## ordered InP$_{0.25}$As$_{0.25}$Sb$_{0.5}$ (R3m)
SCAN results
average DOS within approximately ±0.2 eV of the Fermi level: 0.043 states/eV per atom

## MgLaHg$_{2}$ (Fm$\bar{3}$m), +1% axial strain in the [110] direction
PBE results
cell volume per atom: 25.9 A^3/atom

## Ni$_{3}$SeO$_{6}$ (R3)
PET-OMat-S (machine-learned potential) results
remark: not the ground state
lowest zone-center optical phonon frequency (negative if imaginary): 161.8 1/cm

## Cr3Si-type Nb$_{3}$Al, -2% (001) biaxial strain
PBEsol results
calculated energy band gap: 0.00 eV
measured: unstrained Nb3Al (Pm-3n): band gap = 0 eV (a metal, no gap)

## TiVO$_{4}$ (P2$_{1}$/m), -4.5% (100) biaxial strain
r2SCAN results
remark: doubtful: the cell's symmetry or starting geometry may have kept it from a lower structure
calculated energy band gap: 0.77 eV

## NbVO$_{5}$ (Cm), shear strain of +6.75% between the [010] and [100] directions
r2SCAN results
remark: doubtful
direction-averaged hole mass m$_{h}$ (harmonic mean): 1.979 m0

## LiH (Fm-3m), +2% uniaxial strain along [111]
PBE results
lowest zone-center optical phonon frequency (negative if imaginary): 568.8 1/cm
average electronic part of the relative permittivity: 4.357
measured: unstrained LiH (Fm-3m): electronic permittivity = 3.61

## Y$_{2}$ScTaO$_{7}$ (Cmmm)
HSEsol results
calculated energy band gap: 4.59 eV

## HfSn$_{3}$Se$_{6}$S$_{2}$, atomically thin sheet
r2SCAN results
ionisation energy: 6.39 eV

## ordered Cd$_{0.5}$Mg$_{0.5}$Se (Cm)
PBEsol results
mean Mg-site bond distance (CN = 4): 2.580 Å

## ordered Sn$_{0.5}$Si$_{0.5}$O$_{2}$ (C2), +1.6% axial strain in the [010] direction
LDA results
remark: doubtful
direction-averaged hole mass m$_{h}$ (harmonic mean): 4.913 m0

## Fe$_{6}$CoPt (P4/mmm), -3.6% axial strain in the [110] direction
PBEsol results
magnetic moment per atom: 2.28 μB/atom

## HfSn3O6 (P4/mmm)
PBEsol results
lowest zone-center optical phonon frequency (negative if imaginary): -172.2 1/cm

## SnAl2GeO6 (R3), +2.4% biaxial strain in the (0001) plane
PBE+D3(BJ) results
electron effective mass m*: 0.71 m0

## HfCrCN (R3m)
PBE results
mass per unit volume: 9.976 g/cc
average nearest-neighbor distance: 2.159 Å
length of lattice vector a: 3.162 Å
unit-cell parameter c: 14.79 Å
mean Cr-site bond distance (CN = 6): 2.158 Å

## Li6F5Br (P2/m)
HSE06@PBE results
calculated energy band gap: 4.23 eV

## B2 MgPd
MACE-MPA-0 (machine-learned potential) results
VRH shear modulus G: 33.87 GPa
VRH-averaged elastic modulus E: 90.00 GPa
elastic stiffness c11: 109.0 GPa
elastic stiffness c12: 76.72 GPa
elastic stiffness c44: 55.38 GPa

## α-MnTe (P63/mmc)
RPBE results
magnetic moment per atom: 0.00 μB/atom

## CrFeBr$_{6}$, atomically thin sheet, ε$_{biax}$ = +0.8% in plane
revPBE results
remark: not the ground state
ionisation energy: 6.29 eV

## Pb$_{2}$CGe (P$\bar{4}$m2)
PET-OMat-S (machine-learned potential) results
formation enthalpy: 0.96 eV atom⁻¹

## CaNi$_{2}$Si$_{2}$ (I4/mmm), under an applied pressure of 6 GPa
PBE results
cell volume per atom: 14.8 A^3/atom

## 27R-SiC (R3m), +0.8% uniaxial strain along [11-20]
PBEsol results
electron effective mass m*: 0.39 m0
measured: unstrained SiC (α, wurtzite, P63mc): electron mass = 0.6 m_e

## Hf$_{3}$Si$_{3}$N$_{8}$ (R$\bar{3}$m)
PET-OMAD-S (machine-learned potential) results
B$_{0}$: 244 GPa

## Ta$_{3}$W$_{4}$Ag (Pm), under an applied pressure of 5 GPa
PET-OMat-S (machine-learned potential) results
cell volume per atom: 16.6 A^3/atom

## Ca$_{2}$AlTaO$_{6}$ (P4/mmm)
rSCAN results
direction-averaged hole mass m$_{h}$ (harmonic mean): 1.216 m0

## TiNbRu$_{2}$ (Fm$\bar{3}$m)
r2SCAN+rVV10 results
formation enthalpy: -0.51 eV atom⁻¹

## LaFeS3 (Pm-3m)
SevenNet-l3i5 (machine-learned potential) results
lowest zone-center optical phonon frequency (negative if imaginary): -130.5 1/cm

## Cd$_{3}$S$_{2}$Se (P31m)
PET-OMat-S (machine-learned potential) results
cell volume per atom: 27.4 A^3/atom

## HfSiO$_{4}$ (P2)
PBEsol results
mean Hf-site bond distance (CN = 4): 1.948 Å

## Pt4SiGe3 (Pm), -1% biaxial strain in the (100) plane
PET-MAD-S 1.6 (machine-learned potential) results
cell volume per atom: 16.0 A^3/atom

## ZnSnO$_{3}$ (R32), -1.2% (0001) biaxial strain
SevenNet-l3i5 (machine-learned potential) results
cell volume per atom: 11.8 A^3/atom

## ordered Sn$_{0.5}$Ge$_{0.5}$Se, atomically thin sheet
LDA results
calculated energy band gap: 0.77 eV